{"formula": "TiSnS4", "sg": "Imma", "case": "(110) surface, 7.6 Å film", "xc": "LDA", "remark": "doubtful: it includes the strain energy of another functional's geometry", "surface energy γ [J/m^2]": 0.5}
{"formula": "4H-CdI2", "case": "freestanding sheet, 2 layers", "xc": "HSE06@PBE", "calculated energy band gap [eV]": 3.2, "measured": "bulk CdI2 (P63mc): band gap 3.47 eV (an indirect gap, at an unstated temperature, from the absorption edge)"}
{"formula": "WS2", "sg": "P63/mmc", "case": "neutral sulfur vacancy (V_S), 24-atom cell", "xc": "LDA", "calculated maximum gap around the Fermi energy [eV]": 0.334, "calculated HOMO-LUMO energy gap ΔEHL [eV]": 0.334, "measured": "undoped WS2 (2H, P63/mmc): band gap 1.35 eV (bulk)"}
{"formula": "Li3As", "sg": "P6/mmm", "case": "(11-20) surface, 4.5 Å film", "xc": "HSE06@PBE", "calculated energy band gap [eV]": 1.7}
{"formula": "ordered CuIn0.5Al0.5Se2", "sg": "I-4", "case": "neutral antisite aluminum on the copper sublattice (Al_Cu) (site 2 of 2), 32-atom cell, from the pure elements", "xc": "optB88-vdW", "remark": "doubtful: it includes the strain energy of another functional's geometry", "defect formation energy [eV]": 1.1}
{"formula": "K4BiSbO5", "sg": "Amm2", "xc": "MACE-MPA-0 (machine-learned potential)", "formation enthalpy [eV atom⁻¹]": -1.5}
{"formula": "ScVS2Se2", "sg": "P3m1", "case": "sulfur-site nitrogen (N_S) (next to 3 V), 1 in 8", "xc": "rev-vdW-DF2", "mean density of states in a window of roughly ±0.4 eV centred on EF [states/eV per atom]": 0.468, "spin polarization near the Fermi level [%]": -2.59, "net magnetic moment of the simulation cell (spin only) [Bohr magnetons]": 1.64, "maximum local spin moment [Bohr magnetons]": 0.446}
{"formula": "ordered Hf0.25Zr0.75C", "sg": "Pm-3m", "case": "neutral carbon vacancy (V_C) (next to 2 Hf and 4 Zr), 32-atom cell", "xc": "r2SCAN", "mean density of states in a window of roughly ±0.4 eV centred on EF [states/eV per atom]": 0.188}
{"formula": "Na4SiGeO6", "sg": "Cm", "xc": "r2SCAN", "remark": "doubtful: it includes the strain energy of another functional's geometry", "E_mix (ref. Na2SiO3 and Na2GeO3, both Cmc21) [meV atom⁻¹]": 3}
{"formula": "ordered Cd0.5Hg0.5Se", "sg": "P-4m2", "case": "neutral fluorine in an interstitial position (F_i), 32-atom cell, from the pure elements", "xc": "PET-MAD-S 1.6 (machine-learned potential)", "defect formation energy [eV]": -2.1}
{"formula": "MgTaN2", "case": "film with its surfaces parallel to the (110) planes, about 9 Å thick ({100} on the underlying cubic axes), with Cd for the outermost Mg", "xc": "WC", "work function φ [eV]": 2.8}
{"formula": "MnZnTe2", "sg": "R3m", "case": "(11-20) surface, 6.5 Å film", "xc": "PBE", "remark": "not the ground state; doubtful: it includes the strain energy of another functional's geometry", "surface energy γ [J/m^2]": 0.4}
{"formula": "PtSi2C2Sn", "sg": "Imm2", "case": "(010) surface, 9.7 Å film", "xc": "PBE", "mean density of states in a window of roughly ±0.2 eV centred on EF [states/eV per atom]": 0.145}
{"formula": "paratellurite (TeO2)", "case": "(001) surface, 7.4 Å film", "xc": "PBE", "EA [eV]": 2.4}
{"formula": "Li2BiNbO6", "sg": "R-3", "case": "(11-20) surface, 10.3 Å film", "xc": "vdW-DF-cx", "remark": "doubtful: it includes the strain energy of another functional's geometry", "surface energy γ [J/m^2]": 1.1}
{"formula": "SnSb2Se2Te2", "sg": "R3m", "xc": "rVV10", "lowest zone-center optical phonon frequency (negative if imaginary) [cm^-1]": 32.81}